* Ti3S2Se4 (P-3m1): rVV10 (remark: without LO-TO splitting) highest phonon wavenumber at q = 0 (without LO–TO splitting) 344 1/cm
* LiNa2SbS4 (P-42m, No. 111): r²SCAN (remark: without LO-TO splitting) highest phonon wavenumber at q = 0 (without LO–TO splitting) 412 1/cm
* anticotunnite Li2O: PBEsol (remark: without LO-TO splitting) highest phonon wavenumber at q = 0 (without LO–TO splitting) 670 1/cm; vs lab value: Li2O (antifluorite, Fm-3m): highest zone-centre phonon = 520 cm⁻¹ (powder, Raman spectroscopy)
* CoAl2 (Fm-3m): optB88-vdW (remark: without LO-TO splitting) highest phonon wavenumber at q = 0 (without LO–TO splitting) 317 1/cm
* ZnRhY (Cmcm, No. 63): PBEsol (remark: without LO-TO splitting) highest phonon wavenumber at q = 0 (without LO–TO splitting) 216 1/cm
* TaAs (I4_1md, No. 109), uniaxially strained by +1.5% along [001], zero transverse strain: SOGGA11 (remark: without LO-TO splitting) highest phonon wavenumber at q = 0 (without LO–TO splitting) 237 1/cm; vs lab value: unstrained TaAs (non-centrosymmetric body-centred tetragonal, I41md): highest zone-centre phonon = 260.9 cm⁻¹ (single crystal, 300 K, polarized Raman scattering)
* Rh3Ca2As (R-3m, No. 166), (0001) plane strained biaxially by -1%: HSE06 (remark: without LO-TO splitting) highest phonon wavenumber at q = 0 (without LO–TO splitting) 278 1/cm
* Cd3HgSTe3 (P3m1): LDA (remark: without LO-TO splitting) highest phonon wavenumber at q = 0 (without LO–TO splitting) 271 1/cm
* Ta2CaO6 (P4/mmm, No. 123): MACE-MPA-0 (machine-learned potential) (remark: without LO-TO splitting) highest phonon wavenumber at q = 0 (without LO–TO splitting) 928 1/cm
* Al4NP2Sb (P-4m2, No. 115): SOGGA (remark: without LO-TO splitting) highest phonon wavenumber at q = 0 (without LO–TO splitting) 476 1/cm
* rocksalt PbSe, shear strain of +3.6% between the [001] and [110] directions: HSE06 (remark: without LO-TO splitting) highest phonon wavenumber at q = 0 (without LO–TO splitting) 40 1/cm; vs lab value: unstrained PbSe (NaCl type, Fm-3m): zone-centre TO phonon = 44 cm⁻¹ (77 K)
* Ga3CuIn2O6 (C2/m, No. 12), (001) plane strained biaxially by -3%: MACE-MPA-0 (machine-learned potential) (remark: without LO-TO splitting) highest phonon wavenumber at q = 0 (without LO–TO splitting) 624 1/cm
* Hf3CO2 (Immm): PBEsol (remark: without LO-TO splitting) highest phonon wavenumber at q = 0 (without LO–TO splitting) 701 1/cm
* CuHf2Ge (P4/mmm, No. 123): PBEsol (remark: without LO-TO splitting) highest phonon wavenumber at q = 0 (without LO–TO splitting) 214 1/cm
* In2AgCuSe2Te2 (P1, No. 1), shear strain of +2.25% between the [010] and [100] directions: BEEF-vdW (remark: without LO-TO splitting) highest phonon wavenumber at q = 0 (without LO–TO splitting) 182 1/cm
* GeCu2O4 (C2/c, No. 15), uniaxial strain ε = -1.2% along [100]: r²SCAN (remark: without LO-TO splitting) highest phonon wavenumber at q = 0 (without LO–TO splitting) 789 1/cm